Simulation summary

r²SCAN+rVV10 gives monoclinic zirconium trisulfide (ZrS3) [P21/m, No. 11] a static permittivity of 10.2. r²SCANh predicts that tetragonal LiFeSe2 [I-42d, No. 122] has a band gap by r2SCANh of 2.03 eV and an excess of the least direct gap over the band gap by r2SCANh of 0.15 eV. DFT-r2SCAN gives orthorhombic K2Li4Te5 [Immm, No. 71] a volume of 28.9 Å³/atom. PBEsol, for the best-conducting or the mean polarisation gives cubic BaMgTa2O6 [Fm-3m, No. 225] (wavelength: 633, thickness: 200) an energy of the lowest plasmon for the best-conducting or the mean polarisation of 2.37 eV. Boltzmann equation in PET-OMat, on a structure that the potential relaxed and DFT didn't predicts that orthorhombic rubidium uranate (Rb2UO4) [Pbam, No. 55] (temperature: 300) has a mean lattice thermal conductivity at 300 K by the Boltzmann equation in a learned potential of 2.76 W/(m K), a lattice thermal conductivity in its best direction at 300 K by the Boltzmann equation in a learned potential of 5.81 W/(m K), a lattice thermal conductivity in its worst direction at 300 K by the Boltzmann equation in a learned potential of 1.19 W/(m K), a ratio of the best direction's lattice thermal conductivity to the worst's at 300 K by the Boltzmann equation in a learned potential of 4.86, a mean lattice thermal conductivity with one isotope of each element at 300 K by the Boltzmann equation in a learned potential of 2.77 W/(m K) and a mean width of the phonons, as a share of their frequency, at 300 K by the Boltzmann equation in a learned potential of 3.4 %. r²SCAN+rVV10 gives LiSn2Se3 [Immm] an energy of formation of -0.69 eV/atom. DFT-PBEsol gives hexagonal TlTaSe2 [P-6m2, No. 187] a resistivity at 300 K of a square wire 8 nm wide of 137.7 μΩ cm. phonons alone in PBEsol, at 300 K predicts that rhombohedral LaAuAl4Ge2 [R-3m, No. 166] has a mean free path of electrons at 300 K of 14.3 nm. Experimentally, FeAsS (P21/c) has a density of 6.07 g/cm³ (arsenopyrite). DFT-r2SCAN gives FeAsS [P21/c] a density of 6.34 g/cm³, an energy above competing phases of 5 meV/atom and a cohesive energy of 3.86 eV/atom. DFT-r2SCAN predicts that tetragonal LiPaN2 [I41/amd, No. 141] has a net moment of 0.00 μB/atom. r²SCAN+rVV10 predicts that orthorhombic hafnium monoboride (HfB) [Cmcm, No. 63] has a volume of 12.8 Å³/atom. Experiment gives Na2ZnBr4 (Pnma) a volume of 29.81 Å³/atom (diffraction). DFT-PBEsol predicts that orthorhombic Na2ZnBr4 [Pmn21, No. 31] has a volume of 29.9 Å³/atom. Experiment gives Au5Sn (R32) a formation enthalpy of -34.8 kJ/mol (ζ′, hcp). DFT-PBE gives zeta′-Au5Sn an energy of formation of -0.04 eV/atom. DFT-r2SCAN predicts that rhombohedral Ba2Sr2Ti3GeO12 [R-3m, No. 166] has a density of 5.89 g/cm³, an energy above competing phases of 26 meV/atom and a cohesive energy of 6.16 eV/atom. In experiments on LuSI (hexagonal), the density is 5.7 g/cm³ (X-ray density). r²SCAN+D4 predicts that orthorhombic LuSI [Pmmn, No. 59] has a density of 5.62 g/cm³ and an energy above competing phases of -21 meV/atom. DFT-r2SCAN gives Ca2ScTaO6 [R3] a calculated least direct gap of 4.69 eV. r²SCAN+rVV10 gives tetragonal ThBiSb [I4/mmm, No. 139] a density of 10.11 g/cm³, an energy above competing phases of 28 meV/atom, a cohesive energy of 4.71 eV/atom and a states at Fermi level of 0.30 per eV per atom. DFT-r2SCAN predicts that tetragonal ordered Hf0.2Zr0.8C [I4/m, No. 87] has a volume of 13.0 Å³/atom. DFT-r2SCAN predicts that LiReO4 [P-421m] has a calculated band gap of 2.45 eV. DFT-r2SCAN predicts that cubic MnNiGe [F-43m, No. 216] has a largest atomic moment of 3.54 μB, a magnetisation of 0.91 T, a size of the spin polarisation at Fermi level of 11 % and a lead of parallel spins over the best other order of 116 meV per magnetic atom. r²SCAN, for the best-conducting or the mean polarisation gives hexagonal CsThAu4 [P6/mmm, No. 191] (wavelength: 633, thickness: 10) an energy of the lowest plasmon for the best-conducting or the mean polarisation of 8.34 eV. DFT-r2SCAN gives monoclinic YInSiO5 [C2/c, No. 15] an energy of formation of -2.98 eV/atom. rev-vdW-DF2 gives hexagonal BaZrSe3 [P63/mmc] a density of 5.53 g/cm³, an energy above competing phases of 65 meV/atom and a states at Fermi level of 0.18 per eV per atom. DFT-PBEsol predicts that hexagonal YCuPb [P63mc, No. 186] has a phonon-limited resistivity at 300 K of 23.9 μΩ cm.